Simulation summary

r2SCAN+rVV10 gives Fe2B2O5 [P-1] an E_form of -2.02 eV atom⁻¹.
In experiments on Sc2O3 (Ia-3), the formation enthalpy is -1870 kJ/mol. optB88-vdW predicts that cubic Sc2O3 [Ia-3] has an E_form of -3.87 eV atom⁻¹.
optB86b-vdW predicts that Lu₅In₃ [P6₃/mcm] has an E_form of -0.34 eV atom⁻¹.
Experiment gives NiSe2 (Pa-3) a formation enthalpy of -108.9 kJ/mol, or -0.3762 eV/atom (298 K, quoted from Gmelin's Handbook of Inorganic Chemistry). OFR2 predicts that pyrite-type NiSe₂ has an E_form of -0.29 eV atom⁻¹.
In experiments on TiSi (Pnma), the formation enthalpy is -159 kJ/mol. r2SCAN+D3 gives FeB-type TiSi [Pnma] an E_form of -0.84 eV atom⁻¹.
As measured, OsS2 (Pa-3) has a formation enthalpy of -147.7 kJ/mol (cubic, 298 K). PET-OMat (a learned potential that was trained on PBE), at its own relaxed structure and not DFT's predicts that erlichmanite (OsS₂) has an E_form of -0.35 eV atom⁻¹.
In the lab, TiSi2 (Fddd) shows a formation enthalpy of -42.9 kcal/mol (298 K). r²SCAN predicts that C54 TiSi₂ [Fddd] has an E_form of -0.52 eV atom⁻¹.
r2SCAN+D4 predicts that Re₄Si₇ [Cm] has an E_form of -0.45 eV atom⁻¹.
When TiH2 (Fm-3m) is measured, the formation enthalpy is -130.3 kJ/mol (reaction calorimetry with H2 gas at 323 K). LAK predicts that cubic TiH₂ has an E_form of -0.50 eV atom⁻¹.
HSEsol predicts that Ag₂In₂GeSe₆ [Cc] has an E_form of -0.46 eV atom⁻¹.
r2SCAN, corrected for spin-orbit coupling predicts that C1b MnNiSb has an E_form of -0.38 eV atom⁻¹.
HSE06, corrected for spin-orbit coupling gives CsSbSe2 [P21/c] an E_form of -0.78 eV atom⁻¹.
GGA-PBEsol gives YNiSi₃ [Cmmm] an E_form of -0.78 eV atom⁻¹.
Experiment gives AgInTe2 (I-42d) a formation enthalpy of -115 kJ/mol (at 298 K, by electromotive force measurements). BEEF-vdW gives AgInTe2 [I-42d] an E_form of -0.28 eV atom⁻¹.
In the lab, MnTe2 (Pa-3) shows a formation enthalpy of -30 kcal/mol (298 K). revTPSS predicts that pyrite-type MnTe₂ has an E_form of -0.15 eV atom⁻¹.
In the lab, NbSn0.3333 (alloy, Pm-3n) shows a formation enthalpy of -21.59 kJ/mol (298 K, Knudsen effusion mass spectrometry at high temperature). revPBE gives cubic Nb₃Sn an E_form of -0.16 eV atom⁻¹.
Experiment gives BeAl2O4 (Pnma) a formation enthalpy of -3.3923 eV/atom (298 K). optB86b-vdW gives chrysoberyl (BeAl₂O₄) an E_form of -3.16 eV atom⁻¹.
When ThN (Fm-3m) is measured, the formation enthalpy is -389 kJ/mol (NaCl type). r²SCAN predicts that rock-salt ThN [Fm3̄m] has an E_form of -1.73 eV atom⁻¹.
In experiments on YPd3 (Pm-3m), the formation enthalpy is -316 kJ/mol, or -0.819 eV per atom (give or take 0.067, by direct synthesis calorimetry). RPBE predicts that L12 YPd₃ [Pm3̄m] has an E_form of -0.85 eV atom⁻¹.
When RbF (Fm-3m) is measured, the formation enthalpy is -558 kJ/mol (298 K, thermochemical tables). BLYP gives rock-salt RbF [Fm3̄m] an E_form of -2.75 eV atom⁻¹.
In the lab, Hg2SO4 (P2/c) shows a formation enthalpy of -740 kJ/mol, or -1.1 eV/atom (298.15 K, CODATA evaluation of measurements). RPA gives Hg₂SO₄ [P2/c] (geometry optimized at the r²SCAN+rVV10 level) an E_form of -1.03 eV atom⁻¹.
Experiment gives Nb5Ga3 (I4/mcm) a formation enthalpy of -212 kJ/mol (give or take 0.018, by direct synthesis calorimetry). DFT-LDA gives Nb₅Ga₃ [I4/mcm] an E_form of -0.37 eV atom⁻¹.
Measurements on TaSi2 (P6422) find a formation enthalpy of -119.3 kJ/mol (298 K). HSE06, corrected for spin-orbit coupling gives C40 TaSi₂ an E_form of -0.53 eV atom⁻¹.
Measurements on MnTiO3 (R-3) find a formation enthalpy of -1358.5 kJ/mol (298 K). HSE gives pyrophanite (MnTiO₃) an E_form of -2.75 eV atom⁻¹.
r2SCAN+D4 predicts that Rb3Ti3O(PO4)3(P2O7) [Pca21] has an E_form of -2.79 eV atom⁻¹.
In the lab, GaS (P63/mmc) shows a formation enthalpy of -46.4 kcal/mol (298 K, combustion calorimetry). r2SCAN0 gives beta-GaS [P6₃/mmc] an E_form of -0.84 eV atom⁻¹.
Experiment gives Mg2Si (Fm-3m) a formation enthalpy of -67 kJ/mol. LAK predicts that Mg₂Si [Fm3̄m] has an E_form of -0.15 eV atom⁻¹.
r2SCAN+rVV10 predicts that Na3Li(SO4)2·6H2O [R3c] has an E_form of -1.49 eV atom⁻¹.
When Gd2O3 (Ia-3) is measured, the formation enthalpy is -1819.6 kJ/mol, or -3.7718 eV/atom (298.15 K). B3LYP predicts that cubic Gd₂O₃ has an E_form of -3.78 eV atom⁻¹.
In experiments on Bi2O3 (P21/c), the formation enthalpy is -573.9 kJ/mol. SCAN predicts that α-Bi₂O₃ [P2₁/c] has an E_form of -1.13 eV atom⁻¹.
optB88-vdW gives kagome-staircase Ni₃V₂O₈ an E_form of -1.83 eV atom⁻¹.
r2SCAN+rVV10, corrected for spin-orbit coupling predicts that Ca₃Ga₃TaSi₂O₁₄ [P321] has an E_form of -2.95 eV atom⁻¹.